Dy2Ni2Sn (P4/mbm): calculated and measured properties

Lattice constant c
- calculated, GGA-PBE: 3.652 Å
- experiment: 3.691 Å (single crystal, single-crystal X-ray diffraction)

Lattice constant a
- calculated, GGA-PBE: 7.362 Å
- experiment: 7.303 Å (single crystal, single-crystal X-ray diffraction)